Formula, Symmetry, observed, Method, Volume [Å³/atom]
cubic intermetallic SrCaCdGa, F-43m, -, PBEsol, 27.5
orthorhombic Co4Pt2Ni2Al3Si, Fmm2, -, PBEsol, 13.6
orthorhombic ordered Cd0.2Zn0.8Se0.8Te0.2, Imm2, -, PET-OMat-S (machine-learned potential), 25.9
tetragonal Sr2CdSe2F2, P-4m2, -, PBEsol, 21.7
tetragonal AlO (aluminum oxide), I4/mmm, -, optB88-vdW, 13.3
orthorhombic PbCd4Te5 (lead cadmium telluride), Imm2, -, GAM, 41.0
Ge3N4, P31c, -, PET-OMat-S (machine-learned potential), 12.8
rhombohedral MnVF6 (manganese vanadium fluoride), R-3, -, r2SCAN+rVV10, 12.0
trigonal CaMn2O8 (calcium manganese oxide), P-3m1, -, optB88-vdW, 14.4
Ba2NbSnO6, Fm-3m, -, PBEsol, 14.7
tetragonal LaVO4, I41/amd, "LaVO4 (P21/c): volume 13.90 Å³/atom (293 K, diffraction)", LDA, 14.5
TaW3Se7Te, P3m1, -, r2SCAN+D3(BJ), 21.4
orthorhombic Sr3SnO4 (strontium tin oxide), Amm2, -, SevenNet-0 (machine-learned potential), 17.8
tetragonal intermetallic MgTaZn, P4/nmm, -, SOGGA11, 18.5
NiGa, Cmcm, NiGa (Pm-3m): volume 12.02 Å³/atom (diffraction), HSE06, 12.6
rhombohedral CaNi2Si (calcium nickel silicide), R-3m, CaNi2Si (P63/mmc): volume 17.16 Å³/atom (diffraction), MS1, 17.0
monoclinic BaCu2SiSe2Te2, C2, -, PBEsol, 26.3
tetragonal intermetallic TiMo3, P4/nmm, -, HSE06, 15.5
orthorhombic Ca2Si3 (calcium silicide), Immm, -, r2SCAN+D3(BJ)-ATM, 20.5
orthorhombic intermetallic Gd2MnFe2, Immm, -, PBEsol, 17.0
orthorhombic BaSc2S2Se2, Cccm, -, vdW-DF3-opt1, 29.0
BaCdIn3, I4mm, -, PET-OMAD-S (machine-learned potential), 28.4
3R-MoTe2, R3m, MoTe2 (P63/mmc): volume 24.96 Å³/atom (diffraction), r2SCAN+rVV10, 25.8
cubic Tl3OI, Pm-3m, -, revTPSS, 29.3